First-principles data

ordered In0.75Ga0.25N (space group P63mc, hexagonal)
functional: revPBE
theoretical VBM–CBM gap: 0.28 eV

In3P2As (space group P3m1, trigonal), +2% biaxial strain in the (0001) plane, other dimensions held
functional: GFN1-xTB (tight binding)
strain energy Es: 9.113 meV atom⁻¹
⟨σ∥⟩ (tension positive): 2.575 GPa

GaAl5P2Sb4 (space group Cm, monoclinic)
functional: PET-OMat-S (machine-learned potential)
formation energy: -0.23 eV/atom

ordered Hg0.5Zn0.5S (space group P63mc, hexagonal)
functional: LDA
mean atomic volume: 21.9 A^3/atom

CrFeO3 (space group R3c, rhombohedral), +1% biaxial strain in the (0001) plane
functional: SevenNet-0 (machine-learned potential)
mean atomic volume: 10.5 A^3/atom

In4AlP5 (space group R3m), -3% biaxial strain in the (0001) plane, other dimensions held
functional: PBE
strain energy Es: 24.23 meV atom⁻¹
⟨σ∥⟩ (tension positive): -5.333 GPa

Ba2YInTe5 (space group Cmc21, orthorhombic)
functional: HSE06@PBE
theoretical lowest direct bandgap: 1.349 eV
lab value: band gap = 1.36 eV (powder, diffuse reflectance)

Ca2MgF6 (space group Immm)
functional: PBEsol
mean atomic volume: 12.2 A^3/atom

TiCoNiSi3 (space group R3m, rhombohedral), -1% biaxial strain in the (0001) plane
functional: PBE
lattice parameter along the a axis: 3.802 Å
cell parameter along the c axis: 19.70 Å
density: 5.043 g/cm^3
mean NN distance: 2.332 Å
shortest Ni–neighbor distance in the first coordination shell: 2.366 Å
longest Ni bond length in the first coordination shell: 2.550 Å

NbWCo4 (space group F-43m, cubic), +3% uniaxial strain along [001]
functional: AM05
remark: doubtful
net magnetic moment μ: 0.00 μB per atom

GeHfO3 (space group Amm2, orthorhombic), at 6 GPa
functional: PBE
longest O bond length in the first coordination shell: 2.047 Å
(V − V0)/V0: -4.355 %

Li2SO3 (space group Cc, monoclinic)
functional: HSE06@PBE
theoretical lowest direct bandgap: 6.442 eV